Calculated properties

Substitutional scandium on the niobium site in tetragonal ordered Nb0.25Ta0.75O2 (space group P4/mmm) (substituted fraction x = 1/4) was studied in r2SCAN (remark: doubtful), where its DOS near E_F (about ±0.4 eV) equals 0.768 states/eV per atom.
In experiments on TiS2 (C2/m), the volume is 39.12 Å³/atom (diffraction). hexagonal TiS2 (space group P63/mmc) was studied in LDA, where its atomic volume equals 17.6 Å^3/atom.